LaAs₂ in P2₁/c | DFT (r2SCAN) | formation energy per atom: -1.24 eV atom⁻¹
V₂OF₂ in P-3m1 | r²SCAN+U | formation energy per atom: -2.58 eV atom⁻¹
SiH3Br in P21/c | r²SCAN+rVV10 | formation energy per atom: -0.24 eV atom⁻¹
MnLi₂F₄ in P2₁/c | r²SCAN+U | formation energy per atom: -3.05 eV atom⁻¹
beta-YAl3 in R-3m | DFT (r2SCAN) | formation energy per atom: -0.46 eV atom⁻¹ [expt.: YAl3 (P63/mmc): formation enthalpy -185.6 kJ/mol (Calvet calorimetry)]
MnLaPN in P4/nmm | DFT (r2SCAN) | formation energy per atom: -1.24 eV atom⁻¹
TiCrF₅ in C2/c | r²SCAN+U+rVV10 | formation energy per atom: -3.21 eV atom⁻¹
Fe₂Ag₃O₅ in C2/m | r²SCAN+U | formation energy per atom: -0.95 eV atom⁻¹
A-type Pm₂O₃ | DFT (r2SCAN) | formation energy per atom: -3.69 eV atom⁻¹
HBO₂ in R3 | DFT (r2SCAN) | formation energy per atom: -1.96 eV atom⁻¹ [expt.: HBO2 (phase not stated): formation enthalpy -794.25 kJ/mol, or -2.058 eV/atom (298.15 K)]
Rh₃Ce in Pm-3m | DFT-PBE | formation energy per atom: -0.61 eV atom⁻¹
Cd₂LuCsTe₄ in P3m1 | DFT (r2SCAN) | formation energy per atom: -1.06 eV atom⁻¹
CrTlCl₃ in Cc | r²SCAN+U+rVV10 | formation energy per atom: -1.29 eV atom⁻¹
Bi₃O₄Cl in P4/mmm | r²SCAN+rVV10 | formation energy per atom: -1.42 eV atom⁻¹
Cs2Pa(O2)F5 in C2/c | r²SCAN+rVV10 | formation energy per atom: -3.26 eV atom⁻¹
CuK₄O₄ in Cm | DFT (r2SCAN) | formation energy per atom: -1.17 eV atom⁻¹
Hg₂Li₃CsS₄ in I-4m2 | r²SCAN+rVV10 | formation energy per atom: -1.00 eV atom⁻¹
Ni₃NaF₁₂ in R-3 | r²SCAN+U | formation energy per atom: -1.79 eV atom⁻¹
ZnNi₆Mo in Pmm2 | DFT (r2SCAN) | formation energy per atom: -0.05 eV atom⁻¹
Au₂RbCs in P4/mmm | DFT-PBE | formation energy per atom: -0.30 eV atom⁻¹
Ti₂MgBaO₆ in R3 | DFT (r2SCAN) | formation energy per atom: -3.19 eV atom⁻¹
AuPO₃ in R32 | DFT-PBE | formation energy per atom: -1.38 eV atom⁻¹
Tl₂Li₃F₇ in R3m | DFT (r2SCAN) | formation energy per atom: -2.54 eV atom⁻¹
GaTeF₇ in P1 | r²SCAN+rVV10 | formation energy per atom: -2.46 eV atom⁻¹